Simulation summary

## rhombohedral zirconium monochloride [R-3m, rhombohedral]
rev-vdW-DF2 results
formation energy from the elements: -1.39 eV/atom
experiment: formation enthalpy = -63 kcal/mol (single crystal, 298.15 K)

## tetragonal Cs4TeBrCl [I4mm, tetragonal]
r2SCAN+rVV10 results
formation energy from the elements: -1.76 eV/atom

## hexagonal FeSc4Al3O12 [P-6m2, hexagonal]
HSE results
formation energy from the elements: -3.25 eV/atom

## calcite-type sodium nitrate
GGA-PBE results
formation energy from the elements: -0.95 eV/atom
experiment: formation enthalpy = -467.9 kJ/mol (298 K)

## rhombohedral Y3Mg2TiS8 [R-3m, rhombohedral]
r²SCAN results
formation energy from the elements: -2.02 eV/atom

## hexagonal magnesium selenide [P63/mmc, hexagonal]
r2SCAN+rVV10 results
formation energy from the elements: -1.41 eV/atom
experiment: MgSe (NaCl type (B1), Fm-3m): formation enthalpy = -272 kJ/mol (298 K)

## tetragonal NdThOs3Si3 [P4/nmm, tetragonal]
r²SCAN results
formation energy from the elements: -0.74 eV/atom

## monoclinic CuTe2I [P21/c, monoclinic]
r2SCAN+D3 results
formation energy from the elements: -0.13 eV/atom

## tetragonal Na3SbS4 [P-421c]
r²SCAN results
formation energy from the elements: -0.94 eV/atom

## FeScGe2O7 [C2]
r2SCAN+U results
formation energy from the elements: -2.31 eV/atom

## K2BaHfO4 [P2/c]
r²SCAN results
formation energy from the elements: -2.73 eV/atom

## rhombohedral Hf2W3Al [R-3m, rhombohedral]
r²SCAN results
formation energy from the elements: -0.16 eV/atom

## monoclinic ZnFeF5 [C2/c, monoclinic]
r2SCAN+U+rVV10 results
formation energy from the elements: -2.56 eV/atom

## L12 Zr3Al
GGA-PBE results
formation energy from the elements: -0.30 eV/atom

## monoclinic CH3BF2 [P21/m, monoclinic]
r2SCAN+D4 results
formation energy from the elements: -1.29 eV/atom

## tetragonal Mn2Co5As [P4/mmm, tetragonal]
r²SCAN results
formation energy from the elements: -0.14 eV/atom

## rhombohedral Hf2CN [R-3m, rhombohedral]
r²SCAN results
formation energy from the elements: -1.56 eV/atom

## hexagonal hafnium trisulfide [P63/mmc, hexagonal]
r2SCAN+rVV10 results
formation energy from the elements: -0.71 eV/atom

## tetragonal Mn10Ir16P3 [P4/mmm, tetragonal]
r²SCAN results
formation energy from the elements: -0.45 eV/atom

## monoclinic Tl2PbTe2 [Cm, monoclinic]
r2SCAN+rVV10 results
formation energy from the elements: -0.37 eV/atom

## hexagonal Sc2GaC [P63/mmc, hexagonal]
r²SCAN results
formation energy from the elements: -0.62 eV/atom

## L10 CuAu [P4/mmm, tetragonal]
r²SCAN results
formation energy from the elements: -0.06 eV/atom
experiment: formation enthalpy = -18 kJ/mol (at 320 K, by liquid tin solution calorimetry)

## FeRhSe4 [P21/c]
r²SCAN results
formation energy from the elements: -0.37 eV/atom

## rhombohedral LiSr2Rh3 [R-3m, rhombohedral]
GGA-PBEsol results
formation energy from the elements: -0.17 eV/atom

## cubic PtHg4 [Im-3m, cubic]
r²SCAN results
formation energy from the elements: -0.15 eV/atom
experiment: formation enthalpy = -82 kJ/mol (quoted)

## trigonal CdMn2Cl6 [P-31m, trigonal]
r2SCAN+rVV10 results
formation energy from the elements: -1.58 eV/atom

## orthorhombic CsInBr2 [Cmcm, orthorhombic]
r²SCAN results
formation energy from the elements: -1.37 eV/atom

## Sr3TeO6 [R-3]
GGA-PBE results
formation energy from the elements: -2.29 eV/atom

## orthorhombic AuCOCl [Cmcm, orthorhombic]
HSE06+D3 results
formation energy from the elements: -0.41 eV/atom

## Na2HfO3 [Immm]
HSE results
formation energy from the elements: -2.61 eV/atom

## tetragonal Li2ZnO2 [I-4, tetragonal]
r2SCANh results
formation energy from the elements: -1.83 eV/atom

## monoclinic Ba3CaP2Cl2 [Cm, monoclinic]
r2SCAN+rVV10 results
formation energy from the elements: -1.96 eV/atom